Crystal & Space group & System & Functional & Remark & Magnetization M [μB/atom] & expt. \\
\hline
CaCoS2O8 & C2/m & spins parallel & hybrid DFT (HSE06) & - & 0.25 & - \\
L10 PtFe & - & - & DFT (LDA) & - & 1.63 & net moment = 1.7 μB/atom \\
Y-Fe-Al compound Y3FeAl5 & P-62m & - & hybrid DFT (HSE06) & not the ground state & 0.31 & - \\
tantalum titanium oxide (TaTi2O6) & P-31m & P-31m order with 33% unlike pairs & DFT-PBEsol & - & 0.05 & - \\
lanthanum iridium oxide (La6IrO12) & R-3 & +1% biaxial strain in the (0001) plane & hybrid DFT (HSE06) & doubtful: the run may have ended in a false, metastable or unconverged electronic or spin state & 0.05 & - \\
Hf-Cr-Pt compound HfCrPt6 & P4/mmm & - & DFT-PBEsol & - & 0.36 & - \\
U4Te3O4 & I4/mmm & +4.5% uniaxial strain along [001] & PBEsol+U & - & 0.90 & - \\
calcium vanadium oxide (CaV2O4) & Fd-3m & - & MN15 & - & 0.57 & - \\